crystal & space group & system & measured & theory & remark & result \\
\hline
Fe2Co3Ni2 & R3m & Rh substituting for Co (next to 9 Co and 3 Fe), 8.33% Rh & - & r2SCAN+rVV10 & - & density of states within about 0.4 eV of the Fermi level 0.883 states/eV per atom; spin polarisation near the Fermi level -68.86 %; net spin moment of the cell 49.42 μB; largest spin moment on one atom 2.918 μB \\
orthorhombic ordered GaP$_{0.2}$As$_{0.8}$ & #44 & - & - & GGA-PBEsol & - & bulk modulus 72 GPa \\
beta-Mo$_{2}$HfO$_{8}$ & #15 & selenium substituting for oxygen (3-fold site), 1/32 substitution & - & HSE & - & calculated widest gap near the Fermi level 2.435 eV; calculated gap between filled and empty levels 2.435 eV \\
monoclinic Cu$_{4}$Sc$_{2}$YLaO$_{8}$ & #12 & - & - & r²SCAN & - & mean distance from Y to its 6 nearest neighbours 2.243 Å; mean distance from La to its 6 nearest neighbours 2.368 Å \\
monoclinic Ni$_{6}$Pd$_{2}$Fe & #12 & (010)-oriented surface, 7.1 Å thick layer & - & GGA-PBEsol & - & density of states within about 0.2 eV of the Fermi level 1.380 states/eV per atom; spin polarisation near the Fermi level -75.47 %; largest spin moment on one atom 3.139 μB \\
TiCoPtGa & R3m & neutral Co vacancy, 32-atom cell & - & r²SCAN & doubtful: the average over energy may be far from the value at the Fermi level itself, and can even change the other way & density of states within about 0.4 eV of the Fermi level 0.304 states/eV per atom \\
AlCoNiCu & Pmmm & - & - & GGA-PBEsol & - & lattice constant a 3.159 Å; lattice constant b 3.744 Å; lattice constant c 3.762 Å; density 7.770 g/cm³; mean distance to the nearest neighbour 2.449 Å; mean distance from Cu to its 12 nearest neighbours 2.520 Å \\
rhombohedral InSb$_{2}$Te$_{4}$ & #166 & - & - & DFT-LDA & - & formation energy -0.17 eV per atom \\
In5Ga2AsSb6 & P1 & neutral Sb vacancy (site 1 of 6), 28-atom cell & - & r²SCAN & - & mean outward shift of the defect site's first shell of neighbours -0.665 Å; largest shift of a host atom 2.893 Å \\
MgAg2Al2 & P-1 & - & - & GGA-PBEsol & - & density of states within about 0.4 eV of the Fermi level 0.279 states/eV per atom \\
triclinic AlCa$_{2}$GeAs & #2 & silicon substituting for arsenic, 1/6 substitution & - & r²SCAN & - & substitution energy 2.68 eV \\
tetragonal Ir$_{3}$RuCa$_{2}$Si$_{4}$ & #115 & neutral vacant ruthenium site, 40-atom cell, chemical potentials of the pure elements & - & r²SCAN & - & formation energy 1.79 eV \\
tetragonal Zn$_{2}$HgSSe$_{2}$ & #119 & - & - & r²SCAN & - & lattice constant a 4.035 Å; lattice constant c 17.46 Å \\
orthorhombic TlK$_{2}$Cl$_{3}$ & #71 & - & - & HISS & - & calculated smallest direct gap 5.277 eV \\
Sn3Si6C & Imm2 & (010) surface, 3.9 Å film & - & r2SCAN+D3(BJ) & - & electron affinity 4.71 eV \\
orthorhombic AuNaO$_{2}$ & #63 & nickel substituting for gold, 1/8 substitution & - & GGA-PBEsol & - & net spin moment of the cell 1 μB; largest spin moment on one atom 0.536 μB \\
cubic perovskite SrSiO$_{3}$ & - & - & - & GGA-PBEsol & - & lattice constant a 3.652 Å \\
BaAg2Sb2 & Cmme & La substituting for Ba, 1 in 6 & - & r²SCAN & - & lattice constant a 6.788 Å; lattice constant b 6.776 Å; lattice constant c 11.74 Å; mean distance from the doped site to its 16 nearest neighbours 3.695 Å; change in volume per atom -1.228 % \\
hexagonal Cd$_{2}$Th & #191 & (10$\bar{1}$1)-oriented surface, 8.0 Å thick layer & - & HSE & - & work function 3.55 eV \\
trigonal FeBa$_{3}$Sb$_{2}$O$_{6}$ & #164 & neutral vacant antimony site, 36-atom cell, chemical potentials of the pure elements & - & GGA-PBEsol & not the ground state & formation energy 0.22 eV \\
orthorhombic Al$_{2}$AgMgSr & #44 & neutral vacant strontium site, 25-atom cell, chemical potentials of the pure elements & - & r²SCAN & - & formation energy 3.26 eV \\
monoclinic ordered MoSe$_{1.5}$Te$_{0.5}$ & #6 & neutral vacant molybdenum site (next to 2 Mo, 5 Se and 1 Te), 24-atom cell, chemical potentials of the pure elements & - & HSE06+D3(BJ) & doubtful: it includes the strain energy of another functional's geometry & formation energy 3.27 eV \\
TaNbMoP3 & Amm2 & Zr substituting for Nb, 1 in 5 & - & HSE & - & density of states within about 0.4 eV of the Fermi level 0.206 states/eV per atom \\
rhombohedral V$_{2}$Ti$_{2}$CN$_{3}$ & #166 & (11$\bar{2}$0)-oriented surface, 4.4 Å thick layer & - & DFT-LDA & doubtful: it includes the strain energy of another functional's geometry & surface energy 3.26 J/m² \\
SrRuIrGa2 & I-4m2 & (100) surface, 10.6 Å film & - & HSE & - & calculated band gap 0.00 eV \\
monoclinic Ca$_{6}$O$_{5}$F & #12 & - & - & r2SCAN+D3(BJ) & - & volume 13.7 Å³ per atom \\
rhombohedral InRuZr$_{6}$ & #148 & (10$\bar{1}$0)-oriented surface, 11.7 Å thick layer & - & HSE & - & work function 3.59 eV \\
trigonal Ru$_{2}$SrO$_{6}$ & #162 & manganese substituting for ruthenium, 1/6 substitution & - & PBEsol+DMFT & - & largest lasting moment of a d shell in the paramagnet 2.836 μB; largest instantaneous moment of a d shell 3.071 μB \\
rhombohedral Pd$_{2}$Cr$_{2}$C & #166 & (10$\bar{1}$1)-oriented surface, 4.8 Å thick layer & - & r2SCAN+rVV10 & doubtful: the run may have ended in a false, metastable or unconverged electronic or spin state & magnetic moment 0.92 μB per atom \\
ε-FeSi-type NiSi & - & magnesium substituting for silicon, 1/16 substitution & - & r2SCAN+rVV10 & - & density of states within about 0.4 eV of the Fermi level 0.292 states/eV per atom \\
trigonal GaHgTeI & #156 & isolated sheet, layer count 1 & - & r2SCAN+D3(BJ) & doubtful & electron affinity 3.70 eV \\
rhombohedral ZnPS$_{3}$ & #148 & isolated sheet, 2 monolayers & bulk ZnPS3 (C2/m): band gap = 3.3 eV (optical absorption) & BEEF-vdW & - & calculated band gap 2.10 eV \\